Computed values

1. In6AlAs6Bi (R3m): PBEsol atomic volume 28.6 Å³/atom
2. NaIn2I3 (Immm), -4.5% biaxial strain in the (010) plane, other dimensions held: LDA calculated VBM–CBM gap 0.83 eV
3. Ag3B (P6322), on the lattice of Pd3B: r²SCAN average nearest-neighbor distance 2.110 Å, average Ag-site bond length (2 nearest neighbors) 2.110 Å
4. ScHf3N4 (#221): HSE06 calculated VBM–CBM gap 0.00 eV
5. MgSc3FeCo (#139): r²SCAN+rVV10 (remark: doubtful: the cells may be in different spin or electronic states, so their differences needn't come from the stated change) DOS near E_F (about ±0.4 eV) 0.456 states/eV per atom, enthalpy of mixing ΔH_mix from the P4/mmm end members MgSc3Co2 and MgSc3Fe2 18.65 meV per atom
6. Ba4SeS2Te (Pmmm), +0.5% uniaxial strain along [001]: r²SCAN (remark: without LO-TO splitting) highest-frequency Γ mode without LO–TO splitting 195 1/cm
7. YPd2Al (#166): SCAN DOS near E_F (about ±0.2 eV) 0.488 states/eV per atom, ⟨v_F⟩ 6.617 10⁵ m/s
8. AgAuN4Te2 (#2), uniaxial strain ε = +1.5% along [010]: HSE06+D3 lowest Γ-point phonon frequency excluding acoustic modes (imaginary reported as negative) 32.13 1/cm
9. Mg3HgS2SeTe (#8): PBEsol+D3(BJ) formation enthalpy -0.94 eV per atom
10. Ti2PtS2Se4 (#156), same cell size and shape as Sn2PtS2Se4: rVV10+SOC DOS near E_F (about ±0.2 eV) 0.523 states/eV per atom
11. 1T-HfSe2, P = 6 GPa: PBE0 calculated lowest direct band-gap energy E_dir 2.548 eV; vs experiment: HfSe2 (1T, P-3m1) at ambient pressure: smallest direct gap 2.02 eV (reflectivity)
12. W2OF8 (#12), +1.2% (001) biaxial strain: LDA DOS near E_F (about ±0.4 eV) 0.491 states/eV per atom, strain energy 0.523 meV per atom, ⟨σ_∥⟩ (tension positive) 0.463 GPa
13. Zn3CdO2Se2 (#5): r²SCAN conduction-band effective mass 0.11 m₀
14. Ag4InSn3Sb4 (#6): PBEsol calculated VBM–CBM gap 0.00 eV
15. Au3Ag2 (#12), P = 2 GPa: EAM (force field) (remark: without LO-TO splitting) highest-frequency Γ mode without LO–TO splitting 158 1/cm
16. Sr2Sc2O5 (#12), P = 10 GPa: PBEsol lowest Γ-point phonon frequency excluding acoustic modes (imaginary reported as negative) 129.2 1/cm, ε_∞ (isotropic average) 4.342, n_avg (long-wavelength limit, mean over directions) 2.084
17. InGa3Te2S2 (#156), applied [1-100]–[11-20] shear of +2.25%: PET-MAD-S 1.6+D3(BJ) (machine-learned potential) lowest Γ-point phonon frequency excluding acoustic modes (imaginary reported as negative) 20.61 1/cm
18. delafossite YCuO2 (#166): SG4 calculated VBM–CBM gap 2.63 eV; vs experiment: YCuO2 (phase not stated): optical gap 3.5 eV
19. Cu2Ga2Se2TeS (C2): LDA reciprocal of the direction-averaged inverse hole effective mass 0.154 m₀, enthalpy of mixing ΔH_mix from the I212121 end members CuGaSeTe and CuGaSeS 1.584 meV per atom, Hill shear modulus 33.55 GPa, VRH-averaged elastic modulus E 87.63 GPa, maximum zone-centre phonon frequency ω_max of the modelled cell 329.3 1/cm, Poisson's ratio (Hill) 0.306
20. Mg6Ga3Si2Ge (#5): WC DOS near E_F (about ±0.4 eV) 0.230 states/eV per atom
21. Ba2SiO4 (#139): rigid-ion Morse (force field) atomic volume 14.2 Å³/atom; vs experiment: Ba2SiO4 (Pnma): volume 15.84 Å³/atom (diffraction)
22. Sc2S2BrI (#25): r²SCAN+D3(BJ) reciprocal of the direction-averaged inverse hole effective mass 0.481 m₀
23. VWAuPt (#47): r²SCAN lowest Γ-point phonon frequency excluding acoustic modes (imaginary reported as negative) 61.75 1/cm
24. HfPt2Se5Te (#156): r²SCAN+rVV10 (remark: doubtful: it includes the strain energy of another functional's geometry) formation enthalpy -0.79 eV per atom
25. Mn2HgSeTe2 (#8): PBEsol (remark: not the ground state) lowest Γ-point phonon frequency excluding acoustic modes (imaginary reported as negative) 29.30 1/cm
26. ZrAuBr6 (#2): LDA DOS near E_F (about ±0.2 eV) 0.567 states/eV per atom
27. Rh2CdAu3Zn6 (I4mm): PBEsol DOS near E_F (about ±0.4 eV) 0.271 states/eV per atom, maximum zone-centre phonon frequency ω_max of the modelled cell 239.2 1/cm, enthalpy of mixing ΔH_mix from the P4/mmm end members RhAu2Zn3 and RhCd2Zn3 -10.52 meV per atom
28. TaNbN (#129): rev-vdW-DF2 second-order elastic constant C33 404.6 GPa, second-order elastic constant C44 88.53 GPa, Poisson's ratio (Hill) 0.312, longitudinal sound velocity v_l (polycrystalline) 5.813 km/s, transverse acoustic velocity v_T in polycrystalline form 3.036 km/s, θ_D^el 429.9 K
29. MgC2 (P42/mnm): rVV10 atomic volume 12.9 Å³/atom
30. GaBNP (P3m1), -3.6% biaxial strain in the (0001) plane, other dimensions held: PBEsol conduction-band effective mass 0.25 m₀
31. TiV2CN2 (I4mm): TM formation enthalpy -1.15 eV per atom
32. Rb2TeCl6 (#87): r²SCAN (remark: doubtful) reciprocal of the direction-averaged inverse hole effective mass 2.014 m₀